First-principles data

tetragonal NiSi3P4 in I-42m, No. 121; DFT (PBE); B0 103 GPa
orthorhombic Pt2RhGe (platinum rhodium germanide) in Fmmm, No. 69; DFT (r2SCAN); B0 225 GPa
monoclinic La4NiPtSb4 (lanthanum nickel platinum antimonide) in P21/m, No. 11; DFT (r2SCAN); B0 75 GPa
orthorhombic LaCu2Ga intermetallic in Pmma, No. 51, spin-restricted; r²SCAN+rVV10; B0 78 GPa
hexagonal CsTc3Sb5 (cesium technetium antimonide) in P6/mmm, No. 191; DFT (r2SCAN); B0 28 GPa
orthorhombic CoTbO3; DFT (PBE); B0 197 GPa
orthorhombic PbCd2O4 (lead cadmium oxide) in Pbam, No. 55; r²SCAN+rVV10; B0 142 GPa
LaCoSb2 in P4/nmm; DFT (PBE); B0 69 GPa
CrIrO4 in P-421m; DFT (PBE); B0 242 GPa
cubic Ti2Rh6B (titanium rhodium boride) in Fm-3m, No. 225; DFT (PBE); B0 231 GPa
tetragonal CsAuI2 (cesium gold iodide) in I-42m, No. 121; r²SCAN+rVV10; B0 11 GPa
orthorhombic NiCu2ZnSb2 (nickel copper zinc antimonide) in Pmm2, No. 25; DFT (r2SCAN); B0 101 GPa
hexagonal GdNi2Al3 intermetallic in P6/mmm, No. 191; DFT (r2SCAN); B0 121 GPa
triclinic Be3LiBO5 in P1, No. 1; DFT (r2SCAN); B0 201 GPa
monoclinic Ni4B3 (nickel boride) in C2/c, No. 15; DFT (r2SCAN); B0 234 GPa
EuCu4P3 in P4/mmm; DFT (r2SCAN); B0 111 GPa
Mg2RuZn in F-43m; DFT (r2SCAN); B0 101 GPa
Cs2PtO2 in Immm; r²SCAN+rVV10; B0 66 GPa
CsAlO2 in Fd-3m; DFT (r2SCAN); B0 102 GPa
cubic RuTe2; DFT (r2SCAN); B0 120 GPa
cubic Cs2AgLaCl6 (cesium silver lanthanum chloride) in Fm-3m, No. 225; DFT (r2SCAN); B0 26 GPa
trigonal Y2NbBe4S (yttrium niobium beryllium sulfide) in P3m1, No. 156; DFT (r2SCAN); B0 80 GPa
hexagonal Y3RhIr2Sn3 intermetallic in P-62m, No. 189, spin-restricted; DFT (r2SCAN); B0 124 GPa
V3Rh5 in Amm2; DFT (r2SCAN); B0 251 GPa
trigonal Ru8H3 (ruthenium hydride) in P-3m1, No. 164, spin-restricted; DFT (PBE); B0 298 GPa
orthorhombic Li2MnO3 (lithium manganese oxide) in Immm, No. 71; DFT (r2SCAN); B0 134 GPa
fluorite-type GdH2; DFT (r2SCAN); B0 81 GPa
LiC in Immm; DFT (PBE); B0 42 GPa [expt.: bulk modulus 39 GPa (powder, synchrotron XRD in a diamond anvil cell)]
rhombohedral NaZn2BO3Cl2 in R32, No. 155; r²SCAN+rVV10; B0 37 GPa
rhombohedral Rb2SrTe2O6 in R-3m, No. 166; r²SCAN+rVV10; B0 38 GPa
anatase-type ZrO2 in I41/amd; DFT (r2SCAN); B0 185 GPa [expt.: ZrO2 (P21/c): bulk modulus 159 GPa (powder, 298 K, synchrotron X-ray diffraction under hydrostatic pressure)]
monoclinic RbAlTi2O6 (rubidium aluminum titanium oxide) in C2/m, No. 12; r²SCAN+rVV10; B0 72 GPa